Simulation summary

With DFT (r2SCAN), we obtain for Cu2Ga4P2SeS3 in C2 a calculated electronic band gap of 0.73 eV.
Calculations on the (1 1 0) facet of Ta₂VMo₃ in P4/mmm, #123 (d_slab = 8.9 Å) with DFT (LDA) yield a calculated electronic band gap of 0.00 eV.
With r2SCAN+D4, we obtain for calcium nitride (Ca₃N₂) in C2/m, #12 a calculated electronic band gap of 1.96 eV. In experiments on Ca3N2 (α, anti-bixbyite, Ia-3), the band gap is 1.55 eV.
Calculations on the (1 0 1) facet of ZrPd₅Zn₄ in P4/mmm, #123 (d_slab = 11.8 Å) with hybrid DFT (HSE06) yield a calculated electronic band gap of 0.00 eV.
With hybrid DFT (HSE06), we obtain for the (1 0 0) facet of Ca₂HfO₄ in Pbam, #55 (d_slab = 14.2 Å) a calculated electronic band gap of 3.59 eV.
With TASK, we obtain for the (0 1 0) facet of TiW in Cmme, #67 (d_slab = 4.5 Å) a calculated electronic band gap of 0.00 eV.
With HSE12s+SOC, we obtain for a slab model of the (100) surface of SrPdZnSn₂ (slab thickness of about 9 Å, indexed in the ordered cell, Pd atoms nearest the surface replaced with Ni) a calculated electronic band gap of 0.00 eV.
Calculations on SrNi₂P₂ in I4/mmm, #139 with HISS yield a calculated electronic band gap of 0.00 eV. Experiment gives SrNi2P2 (Immm) a band gap of 0 eV (a metal, no gap).
With SCAN0, we obtain for Ra₄Mg₄SbP₃H₄ in P3m1, #156 a calculated electronic band gap of 3.36 eV.
With DFT (PBEsol), we obtain for the (0 1 0) facet of Mo₃CoNi₂Si₃ in Imm2, #44 (d_slab = 4.0 Å) a calculated electronic band gap of 0.00 eV.
Calculations on the (0 1 0) facet of CuCdAlTe₃ in Cm, #8 (d_slab = 4.3 Å) with HISS yield a calculated electronic band gap of 2.91 eV.
With hybrid DFT (HSE06), we obtain for the (001) surface of ThPo2Br2 in C2/m (6.7 Å film) a calculated electronic band gap of 1.55 eV.